Calculated properties

Task: estimate the PET-OMat-S+D3(BJ) (machine-learned potential) result for GaBSi4P2 (#82).
Answer: aggregate compressional wave velocity V_P 7.774 km s⁻¹, transverse elastic wave velocity in the polycrystal 4.597 km s⁻¹ and elastic Debye temperature θ_D 587.3 K

Q: What does DFT-PBEsol give for Rb4NiO4 (#12)?
A: The aggregate compressional wave velocity V_P is 3.352 km s⁻¹, the transverse elastic wave velocity in the polycrystal is 1.849 km s⁻¹ and the elastic Debye temperature θ_D is 227.8 K.

Task: estimate the DFT-PBEsol result for Ta4Pt4SiGe3 (#8).
Answer: aggregate compressional wave velocity V_P 4.509 km s⁻¹, transverse elastic wave velocity in the polycrystal 2.289 km s⁻¹ and elastic Debye temperature θ_D 304.9 K

Q: What does DFT-PBEsol give for SrCaPd2Ga4Si2 (#5)?
A: The aggregate compressional wave velocity V_P is 4.718 km s⁻¹, the transverse elastic wave velocity in the polycrystal is 2.484 km s⁻¹ and the elastic Debye temperature θ_D is 313.3 K.

Q: What does DFT-PBEsol give for Ti2NiPtAl10 (#139)?
A: The aggregate compressional wave velocity V_P is 6.517 km s⁻¹, the transverse elastic wave velocity in the polycrystal is 3.568 km s⁻¹ and the elastic Debye temperature θ_D is 473.0 K.

Task: estimate the DFT (r2SCAN) result for MnPtNi4 (P2/m).
Answer: aggregate compressional wave velocity V_P 5.381 km s⁻¹, transverse elastic wave velocity in the polycrystal 2.928 km s⁻¹ and elastic Debye temperature θ_D 425.9 K

Task: estimate the DFT-PBEsol result for Pd5Ag2Au (#65).
Answer: aggregate compressional wave velocity V_P 4.365 km s⁻¹, transverse elastic wave velocity in the polycrystal 1.987 km s⁻¹ and elastic Debye temperature θ_D 268.6 K

Q: What does DFT-PBEsol give for SnNi2SeS2 (#12)?
A: The aggregate compressional wave velocity V_P is 4.206 km s⁻¹, the transverse elastic wave velocity in the polycrystal is 2.203 km s⁻¹ and the elastic Debye temperature θ_D is 285.1 K.

Task: estimate the DFT-PBEsol result for Ti2Pt3Zn (#12).
Answer: aggregate compressional wave velocity V_P 4.829 km s⁻¹, transverse elastic wave velocity in the polycrystal 2.469 km s⁻¹ and elastic Debye temperature θ_D 336.6 K

Task: estimate the DFT-PBEsol result for CaLaPtSi (#6).
Answer: aggregate compressional wave velocity V_P 3.781 km s⁻¹, transverse elastic wave velocity in the polycrystal 1.804 km s⁻¹ and elastic Debye temperature θ_D 208.7 K

Task: estimate the DFT-PBEsol result for Hf2ZrNi4Ge2Si2 (Imm2).
Answer: aggregate compressional wave velocity V_P 5.878 km s⁻¹, transverse elastic wave velocity in the polycrystal 3.404 km s⁻¹ and elastic Debye temperature θ_D 465.2 K

Task: estimate the DFT-PBEsol result for cubic BZO (#221).
Answer: aggregate compressional wave velocity V_P 6.848 km s⁻¹, transverse elastic wave velocity in the polycrystal 3.956 km s⁻¹ and elastic Debye temperature θ_D 534.6 K
In the lab, it shows a Debye temperature of 544 K (from elastic constants, ultrasonic pulse echo).

Q: What does DFT-PBEsol give for BaIn2O4 (#227)?
A: The aggregate compressional wave velocity V_P is 4.833 km s⁻¹, the transverse elastic wave velocity in the polycrystal is 1.933 km s⁻¹ and the elastic Debye temperature θ_D is 258.8 K.

Task: estimate the SevenNet-l3i5 (machine-learned potential) result for Ba2TaNbO6 (#225).
Answer: aggregate compressional wave velocity V_P 5.993 km s⁻¹, transverse elastic wave velocity in the polycrystal 3.183 km s⁻¹ and elastic Debye temperature θ_D 436.6 K

Q: What does DFT-PBEsol give for In3AlP2SbAs (Cm)?
A: The aggregate compressional wave velocity V_P is 4.504 km s⁻¹, the transverse elastic wave velocity in the polycrystal is 2.441 km s⁻¹ and the elastic Debye temperature θ_D is 270.9 K.

Task: estimate the hybrid DFT (HSE06) result for Ti6AlSnC2 (#225).
Answer: aggregate compressional wave velocity V_P 7.436 km s⁻¹, transverse elastic wave velocity in the polycrystal 4.118 km s⁻¹ and elastic Debye temperature θ_D 559.3 K

Task: estimate the DFT-PBEsol result for Sc5GeSeS4 (#12).
Answer: aggregate compressional wave velocity V_P 6.302 km s⁻¹, transverse elastic wave velocity in the polycrystal 3.765 km s⁻¹ and elastic Debye temperature θ_D 461.0 K

Q: What does DFT-PBEsol give for Mg2Y3ScPd6 (#107)?
A: The aggregate compressional wave velocity V_P is 4.480 km s⁻¹, the transverse elastic wave velocity in the polycrystal is 2.162 km s⁻¹ and the elastic Debye temperature θ_D is 273.2 K.

Q: What does DFT-PBEsol give for CoPt6Ni5 (#65)?
A: The aggregate compressional wave velocity V_P is 4.934 km s⁻¹, the transverse elastic wave velocity in the polycrystal is 2.584 km s⁻¹ and the elastic Debye temperature θ_D is 367.2 K.

Q: What does PET-MAD-S 1.6 (machine-learned potential) give for TaNbWRu (#216)?
A: The aggregate compressional wave velocity V_P is 4.745 km s⁻¹, the transverse elastic wave velocity in the polycrystal is 2.595 km s⁻¹ and the elastic Debye temperature θ_D is 339.6 K.

Q: What does DFT-PBEsol give for Mg2ZnHgTe4 (#6)?
A: The aggregate compressional wave velocity V_P is 3.359 km s⁻¹, the transverse elastic wave velocity in the polycrystal is 1.651 km s⁻¹ and the elastic Debye temperature θ_D is 173.4 K.

Task: estimate the DFT-PBEsol result for Rh2Co3Ru (#2).
Answer: aggregate compressional wave velocity V_P 6.353 km s⁻¹, transverse elastic wave velocity in the polycrystal 3.569 km s⁻¹ and elastic Debye temperature θ_D 515.8 K

Task: estimate the DFT (r2SCAN) result for NbIrPb (#216).
Answer: aggregate compressional wave velocity V_P 4.387 km s⁻¹, transverse elastic wave velocity in the polycrystal 2.146 km s⁻¹ and elastic Debye temperature θ_D 261.2 K

Q: What does DFT-PBEsol give for Nb4Mo2Si3Ge (#38)?
A: The aggregate compressional wave velocity V_P is 6.941 km s⁻¹, the transverse elastic wave velocity in the polycrystal is 3.951 km s⁻¹ and the elastic Debye temperature θ_D is 526.8 K.